Calculated properties

According to r2SCAN+rVV10, the (001) facet of potassium tetrachloridoferrate(III) (KFeCl4) [P21/c] (9.7 Å film) has a net magnetic moment of 0.83 μB per atom.
According to DFT-r2SCAN, a sheet of ZrV2SnSe8 [C2] (1 layer) has a net magnetic moment of 0.18 μB per atom.
According to DFT-PBEsol, a slab cut parallel to the (11-20) plane of BaRhCu2 (about 8 Å thick (on the ordered crystal's own axes), with Ni for the outermost Cu) has a net magnetic moment of 0.04 μB per atom.
According to r2SCAN+rVV10, the (100) VCr8 surface [I4/mmm] (4.2 Å film) (remark: doubtful) has a net magnetic moment of 1.72 μB per atom.
According to DFT (LDA), the (0001) Fe2Co3 surface [R-3m] (4.0 Å film) has a net magnetic moment of 2.11 μB per atom.
According to DFT-r2SCAN, the (11-20) BaNbRhO6 surface [P312] (5.3 Å film) has a net magnetic moment of 0.00 μB per atom.
According to DFT-HSE06, MnFe3Co2 [Cmmm] has a net magnetic moment of 2.60 μB per atom.
According to DFT-r2SCAN, double perovskite Ca2ScOsO6 (remark: not the ground state) has a net magnetic moment of 0.30 μB per atom.
At the HSEsol level, Co2Pd2Ni [I4mm] shows a net magnetic moment of 1.09 μB per atom.
At the DFT-PBEsol level, the (110) surface of RhNi4 [I4/mmm] (3.6 Å film) (remark: doubtful) shows a net magnetic moment of 0.79 μB per atom.
According to DFT-r2SCAN, the (100) MnFe2B surface [I-4] (8.3 Å film) has a net magnetic moment of 2.01 μB per atom.
According to DFT-r2SCAN, a slab cut parallel to the (101) plane of Ti4PtZn (about 9 Å thick, with Mn for the outermost Ti) (remark: doubtful) has a net magnetic moment of 0.78 μB per atom.
According to LDA+U, Er [P63/mmc] has a net magnetic moment of 2.07 μB per atom. In experiments on it, the saturation moment per atom is 9.1 μB (low-temperature saturation magnetization).
At the DFT-PBEsol level, PrRh3B2 [P6/mmm] shows a net magnetic moment of 0.32 μB per atom.
At the SOGGA level, the (100) surface of VO2 [I4/m] (5.0 Å film) shows a net magnetic moment of 0.33 μB per atom.
According to DFT-HSE06, Co2PtNi3Al6 [P2/m] has a net magnetic moment of 0.23 μB per atom.
At the DFT (LDA) level, TiMnRh2 [P4/mmm] shows a net magnetic moment of 1.19 μB per atom.
According to DFT-r2SCAN, ZrMnIn3 [P2/m] (remark: not the ground state) has a net magnetic moment of 0.78 μB per atom.
At the DFT (LDA) level, iridium(IV) fluoride (IrF4) [Fdd2] (remark: doubtful: the smearing may have much effect on the result) shows a net magnetic moment of 0.15 μB per atom.
At the DFT-r2SCAN level, the (110) surface of Fe5CoNi4 [P4/mmm] (5.2 Å film) shows a net magnetic moment of 2.01 μB per atom.
At the BEEF-vdW level, CsCl-type SmRh shows a net magnetic moment of 2.77 μB per atom.
At the DFT-r2SCAN level, BaVF6 [R-3] shows a net magnetic moment of 0.12 μB per atom.
At the optB88-vdW level, Zn2VO4 [C2/m] shows a net magnetic moment of 0.14 μB per atom.
At the DFT-PBEsol level, Sm2OS2 [P21/c] shows a net magnetic moment of 2.00 μB per atom.
According to M06-SX, Cs2CuMnI2Cl4 [Fmmm] has a net magnetic moment of 0.40 μB per atom.
According to DFT-r2SCAN, the (110) HfFeRhAl surface [F-43m] (8.6 Å film) has a net magnetic moment of 0.24 μB per atom.
At the HISS level, the (100) CoPtNi2 surface [I-4m2] (9.0 Å film) (remark: doubtful: the cells may be in different spin or electronic states, so their differences needn't come from the stated change) shows a net magnetic moment of 1.09 μB per atom.
At the DFT-PBEsol level, a 2D slab of TiCrCl6 shows a net magnetic moment of 0.50 μB per atom.
According to r2SCAN+rVV10, the (11-20) CoNiCu3 surface [R3m] (7.4 Å film) has a net magnetic moment of 0.46 μB per atom.
At the PBEsol+SOC level, Ba2CaRuO6 [Fm-3m] (remark: not the ground state) shows a net magnetic moment of 0.19 μB per atom.
At the DFT-PBEsol level, Ca2FeMoO6 [P21/c] shows a net magnetic moment of 0.40 μB per atom. In experiments on it, the net moment is 0.36 μB/atom (give or take 0.1, with Fe on 4% of the Mo sites, at 5 K, by SQUID magnetometry, on a polycrystal).
At the BEEF-vdW level, the (101) Mn2FeB2 surface [P4/mbm] (6.4 Å film) shows a net magnetic moment of 1.07 μB per atom.